Experiment gives unstrained CuCl (P63mc) a = 3.91, c = 6.42 Å (high-temperature form, above 412 C). Experiment gives unstrained CuCl (cubic, F-43m) a density of 4.14 g/cm³ (298 K). PBE gives wurtzite CuCl (P6_3mc) (+0.8% uniaxial strain along [1-100]) an a of 3.837 angstrom, a unit cell dimension c of 6.309 angstrom, a ρ of 4.111 g/cm³, an average nearest-neighbour interatomic distance of 2.335 angstrom, a shortest bond length from Cu to its first coordination sphere of 2.335 angstrom and a longest Cu–X distance (X = first-shell neighbor) of 2.357 angstrom. PBEsol predicts that C2 Si1 Ti3 (P6_3/mmc) (+2.4% biaxial strain in the (0001) plane) has a density of states within about 0.4 eV of the Fermi energy of 0.308 states/eV per atom, a strain energy Es of 16.57 meV/atom and a half-trace of the in-plane stress tensor (compression negative) of 9.210 GPa. PBEsol predicts that CoPtSi4 (I41/amd) (on the lattice of CoNiSi4) has an average nearest-neighbour interatomic distance of 2.262 angstrom and a ⟨d⟩ from the Pt site to its 8 NNs of 2.386 angstrom. SCAN gives VB2 (P6/mmm) (on the lattice of TiB2) a density of states within about 0.2 eV of the Fermi energy of 0.503 states/eV per atom and an average Fermi velocity of 4.273 10⁵ m/s. PBEsol gives CoPd (R-3m) (-1.5% biaxial strain in the (10-10) plane) a V/N of 12.6 Å3/atom. revTPSS gives Al2 La1 O6 Y1 (P-3m1) (remark: doubtful: it includes the strain energy of another functional's geometry) a formation energy of -3.17 eV atom⁻¹. PBE predicts that beta1-V2H (-3% biaxial strain in the (001) plane) has a longest H–X distance (X = first-shell neighbor) of 1.799 angstrom and a strain perpendicular to the (001) plane of 3.209 %. In experiments on unstrained GdRh3B (Pm-3m), the volume is 14.64 Å³/atom (diffraction). PBEsol gives GdRh3B (Pm-3m) (-2.4% uniaxial strain along [001]) a V/N of 14.3 Å3/atom.